Simulation summary

Formula; Symmetry; Case; Functional; Remark; Result; experiment
Ni2MgBaLi3K3Cs2As4S4; P-1; -; r2SCAN; -; total magnetic moment per atom 0.00 μB/atom; -
Zr4Y2C3N3; P3m1; -; r2SCAN; -; "ρ_calc 6.41 g/cm³; energy relative to the most stable decomposition products 55 meV atom⁻¹; E_coh 7.14 eV/atom; DOS at E_F 0.15 per eV per atom"; -
strontium metaniobate; P-31m; -; r2SCAN; -; "shear modulus of elasticity 43 GPa; modulus of elasticity 114 GPa"; -
Nd2GaIrO6; P21/c; -; r2SCAN; 4f moments left out; total magnetic moment per atom 0.00 μB/atom; -
Ca3Cs4I10; I4/mmm; -; an estimate of Ce³⁺'s light (r2SCAN+U ΔSCF and a learned potential's force constants); -; "estimated Stokes shift of the Ce³⁺ emission 0.11 eV; estimated spectral width of each of the two luminescence bands of trivalent cerium at 300 K 128 meV"; -
In3TlSe4; I422; (110) slab; r2SCAN+rVV10; -; IP 4.51 eV; -
magnesium indium sulfide; Pnma; -; r2SCAN+rVV10; -; volume per atom 22.1 Å^3/atom; MgIn2S4 (Fd-3m): volume = 21.80 Å³/atom (diffraction)
barium aluminum tantalate; Fm-3m; (110) slab; r2SCAN; -; IP 6.03 eV; -